formula, symmetry, system, theory, remark, result, observed
B2 RuAl, Pm-3m, +2% biaxial strain in the (001) plane, MACE-MPA-0 (machine-learned potential), without LO-TO splitting, highest optical phonon frequency at Γ 269 cm-1, -
Ag2CuBr3, P-3m1, -, PBE+D3(BJ), -, calculated minimum direct band gap 0.442 eV, -
Sr4RhTaO8, C2/m, -, SevenNet-0 (machine-learned potential), -, E_f -2.6 eV atom⁻¹, -
PdNi3, Cmmm, "+1% uniaxial deformation along [001], cell otherwise fixed", DFT-PBE, -, average DOS within approximately ±0.2 eV of the Fermi level 1.690 states/eV per atom; spin polarization around the Fermi energy -80.28 %; highest spin magnetic moment among all atomic sites 0.751 Bohr magnetons; ΔE vs. the undeformed cell 1.017 meV/atom; uniaxial tensile stress (negative in compression) 2.858 GPa, -
AlSb, P63/mmc, -, DFT-PBEsol, -, V/N 23 Å3/atom, AlSb (F-43m): volume 28.86 Å³/atom (diffraction)
PdTaNbSe6, -, "sheet, on the lattice of PdTaNbS6", DFT-PBE, -, average DOS within approximately ±0.2 eV of the Fermi level 0.193 states/eV per atom, -
HfZrVO6, P3m1, -, r2SCAN+rVV10, doubtful: it includes the strain energy of another functional's geometry, E_f -3.3 eV atom⁻¹, -
SnO, Pmn21, "+1% biaxial strain in the (010) plane, other dimensions held", PBE+D3(BJ), without LO-TO splitting, highest optical phonon frequency at Γ 467 cm-1, -
HfZrTi2O8, C222, uniaxially strained by -2% along [010], DFT-PBEsol, -, cell length a 5.525 angstrom; length of lattice vector b 9.883 angstrom; lattice constant c 5.525 angstrom; volumetric mass density 5.432 g/cm³; mean nearest-neighbour (NN) spacing 1.973 angstrom; shortest O–neighbor distance in the first coordination shell 1.951 angstrom, -
YAH (YAlO3), -, "ε_biax = +4.5% in the (11-20) plane, all other strains zero", PBE0@PBE, -, calculated minimum direct band gap 5.695 eV, -
BiSbSeTe2, -, two-dimensional crystal, DFT-PBE, doubtful, electron affinity (EA) 4.3 eV, -
InGaAl2Sb4, Pmm2, at 3 gigapascals, DFT-PBE, -, calculated band gap 0.5 eV, -
Nb4N, Pm-3m, -, DFT-r2SCAN, -, calculated band gap 0.0 eV, -
α-GaPO4, -, (0001)-plane biaxial strain: +2.4%, DFT-PBE, -, V/N 14 Å3/atom, "unstrained GaPO4 (P3121): volume 12.74 Å³/atom (293 K, diffraction)"
NaSr2SiCl, P4mm, -, DFT-PBEsol, without LO-TO splitting, highest optical phonon frequency at Γ 260 cm-1, -
CuAsS2, P-4m2, -, PET-OMat-S (machine-learned potential), -, lowest optical phonon frequency at Γ (imaginary shown as negative) 69.36 cm-1, -